Simulation summary

ScAlO3 in P21/m, (100) biaxial strain, ε = +1.5% / PBEsol / average volume per atom 12.0 Å3/atom; vs observed: unstrained ScAlO3 (Pnma): volume 9.30 Å³/atom (293 K, diffraction)
ordered Hg0.25Zn0.75Se in Amm2 / r2SCAN / crystal density 6.082 g/cm³ / average nearest-neighbor distance 2.480 Å / unit-cell edge length a 4.084 Å / lattice parameter b 8.199 Å / c-axis lattice parameter 11.62 Å / mean bond length between the Se site and its 4 nearest neighbours 2.512 Å
Hf2ZrS6 in Cm / r2SCAN / εs 31.9
SrSe2 in C2/c / PBEsol+D3 / average volume per atom 27.4 Å3/atom